First-principles data

We ran DFT (LDA) on Hf2V2CN3(010) in C2/m (6.1-Å-thick slab) and found that its work function is 3.63 eV. We ran HSEsol on the (110) surface of HfSi2C3 in Cmc21 (14.9 Å film) and found that its calculated band gap is 1.04 eV. We ran SevenNet-0 (machine-learned potential) on B2 ruthenium aluminide(110) (8.4-Å-thick slab) and found that its surface energy is 2.34 J/m2. When Bi substituting for Hg in Ba2CuHgS4 in P4/mmm (1 in 4) is calculated with DFT-PBEsol (remark: doubtful), the substitution energy is 0.82 eV. We ran DFT-PBE on Ag incorporated on the Mg sublattice (Ag_Mg) in MgCdSn2O6 in R3 (1 out of 4) and found that its lattice constant a is 5.482 Å, its lattice constant c is 14.81 Å, its mean distance from the doped site to its 6 nearest neighbours is 2.313 Å and its change in volume per atom is 2.153 %. When MnCoNi6 in P4/mmm is calculated with DFT-r2SCAN, the density of states within about 0.4 eV of the Fermi level is 0.838 states/eV per atom, the spin polarisation near the Fermi level is -64.20 % and the largest spin moment on one atom is 3.628 μB. We ran DFT-PBEsol on a neutral Ge antisite on the C site (Ge_C) in Si2CGe in P63mc (32-atom cell, μ_i = μ_i(pure element)) (remark: doubtful) and found that its formation energy is 0.10 eV. We ran DFT-PBE on the (100) surface of rutile SnO2 in P42/mnm (7.2 Å film) and found that its ionization energy is 7.98 eV. Experimentally, SnO2 (rutile, P42/mnm) has an ionisation energy of 8.5 eV. We ran PET-MAD-S 1.6 (machine-learned potential) on HfTa2NbO8(010) in Imm2 (7.0-Å-thick slab) and found that its surface energy is 0.98 J/m2. We ran DFT (LDA) on layered lithium niobite and found that its volume is 9.1 Å³/atom. When it is measured, the volume is 9.66 Å³/atom (diffraction). When PdNiGe(100) in P4/nmm (3.6-Å-thick slab) is calculated with DFT-PBE, the density of states within about 0.2 eV of the Fermi level is 0.529 states/eV per atom. We ran PW91 on the (0001) surface of hcp Cd in P63/mmc (15.9 Å film) (remark: doubtful: it includes the strain energy of another functional's geometry) and found that its surface energy is 0.14 J/m2. Experimentally, Cd (phase not stated) has a mean surface energy of 0.675 J/m² (563 to 573 K). We ran DFT-PBE on P incorporated on the S sublattice (P_S) in a sheet of MoSSe (doped with 12.5% phosphorus) and found that its height between the outermost atoms is 3.377 Å, its mean distance from the doped site to its 3 nearest neighbours is 2.400 Å and its change in area per atom is 0.834 %. We ran DFT-r2SCAN on Ge2SeTe(010) in Cm (12.1-Å-thick slab) and found that its mean distance to the nearest neighbour is 2.589 Å, its distance between the film's outermost nuclei is 10.36 Å and its shortest distance between two atoms is 2.458 Å. We ran DFT-PBEsol on NiO in Fm-3m and found that its spin polarisation near the Fermi level is -20.27 %. We ran rev-vdW-DF2 on a sheet of α-PbO in P4/nmm (2 layers) and found that its electron affinity is 2.48 eV.